According to LAK, the neutral V(Zn) defect (site 1 of 3) in orthorhombic MgZn₂O₃ (Pmm2, No. 25) (24 atoms per supercell, pure elements as reference) (remark: doubtful: it includes the strain energy of another functional's geometry) has an energy of formation of 6.38 eV. According to GGA-PBE, the (001) surface of clinopyroxene MgGeO3 (C2/c) (7.7 Å film) has an EA of 4.62 eV. According to PBE+D3, the neutral V(Al) defect in trigonal AlSb (P3m1, No. 156) (36-atom simulation cell, +1% equibiaxial strain parallel to (0001)) (remark: doubtful) has a total magnetic moment per cell of 0.000 Bohr magnetons and a maximum local spin moment of 0.000 Bohr magnetons. At the GGA-PBEsol level, a trigonal SnGe(11-20) slab (P3m1, No. 156) (6.5 Å film with H-terminated surfaces) shows an EA of 3.82 eV. At the LDA level, the neutral V(Mo) defect in beta-MoB (Cmcm, No. 63) (supercell size: 28 atoms) shows an average DOS within approximately ±0.4 eV of the Fermi level of 0.406 states/eV per atom. At the rev-vdW-DF2 level, an orthorhombic ZrTi₂N₃(010) slab (Immm, No. 71) (film thickness 8.8 Å) shows a theoretical E_gap of 0.00 eV. According to HSE06, monoclinic ZrTiS₄ (P2₁/m, No. 11) has a theoretical E_gap of 1.32 eV. At the GGA-PBEsol level, the (11-20) surface of NiCuAl (P3m1) (5.3 Å film) shows an average DOS within approximately ±0.2 eV of the Fermi level of 0.593 states/eV per atom. At the PW91 level, LaRe2SiC (Cmcm) shows an average DOS within approximately ±0.4 eV of the Fermi level of 0.544 states/eV per atom. At the GGA-PBEsol level, a tetragonal NbNO(110) slab (I4₁md, No. 109) (film thickness 5.6 Å) (remark: doubtful: it includes the strain energy of another functional's geometry) shows a specific surface energy of 1.24 J/m². At the GGA-PBE level, an orthorhombic Ti₂CoNiSi₂(100) slab (Pmn2₁, No. 31) (film thickness 7.3 Å) shows an average DOS within approximately ±0.2 eV of the Fermi level of 1.081 states/eV per atom. According to GGA-PBE, the neutral Vac(C) defect (next to 3 Si and 1 V) in trigonal VWSi₂C₄ (P3m1, No. 156) (supercell size: 32 atoms) has a mean outward NN displacement Δr around the defect of -0.112 angstrom and a greatest distance moved by any host atom of 0.267 angstrom. At the GGA-PBE level, tiemannite (HgSe) shows a volume of 31.1 Å³ per atom. When it is measured, the volume is 28.07 Å³/atom (diffraction). According to rev-vdW-DF2, the Ga(Ge) defect in tetragonal WGeSi (I4mm, No. 107) (substituted fraction x = 1/9) has an average DOS within approximately ±0.4 eV of the Fermi level of 0.215 states/eV per atom. According to GGA-PBE, the Nb(Hf) defect (site 2 of 2) in orthorhombic Hf₃TiC₄ (Cmmm, No. 65) (8.33% Nb doping) has an a of 6.472 angstrom, a b-axis lattice constant of 9.142 angstrom, a cell parameter along the c axis of 3.240 angstrom, a doped-site bond distance d_avg, averaged over the 6 nearest neighbours of 2.282 angstrom and a relative change in volume per atom of -0.782 %. According to GGA-PBEsol, a neutral Sc-on-In antisite in Sc3In2N5 (C2/m) (30-atom cell, from the pure elements) (remark: doubtful: it includes the strain energy of another functional's geometry) has an energy of formation of -4.64 eV. At the optB88-vdW level, the Pb(Ga) defect (site 2 of 3) in trigonal GaAlAs₂ (P3m1, No. 156) (substituted fraction x = 1/9) (remark: doubtful) shows a total magnetic moment per cell of 0.217 Bohr magnetons and a maximum local spin moment of 0.035 Bohr magnetons. At the GGA-PBE level, the neutral As(Zr) defect in TiP-type ZrAs (P6₃/mmc, No. 194) (Zr-rich case, periodic cell with 32 atoms) shows an energy of formation of 5.66 eV. At the HSE06@PBE level, triclinic Mg₂ZnO₃ (P-1, No. 2) shows a theoretical maximum gap around the Fermi energy of 4.497 eV and a theoretical highest occupied to lowest unoccupied eigenvalue gap of 4.497 eV. According to GGA-PBEsol, the (100) surface of In3PAsSb (Imm2) (10.9 Å film) has an EA of 4.16 eV. According to PBE+D3(BJ), a sheet of Mo2S3Se (P2/m) (1 layer) has a conduction-band effective mass of 0.54 m_e. At the GGA-PBEsol level, a tetragonal TaVWSi₆(110) slab (I4mm, No. 107) (film thickness 6.8 Å) shows an average DOS within approximately ±0.2 eV of the Fermi level of 0.834 states/eV per atom. At the MACE-MPA-0 (machine-learned potential) level, monoclinic Fe₅CoNi₄ (P2/m, No. 10) shows an enthalpy of formation of -0.03 eV atom⁻¹. According to GGA-PBEsol, the neutral V(Pt) defect (5-fold site) in tetragonal YPt₂Si₂ (P4/nmm, No. 129) (supercell size: 30 atoms) has an average DOS within approximately ±0.4 eV of the Fermi level of 0.471 states/eV per atom.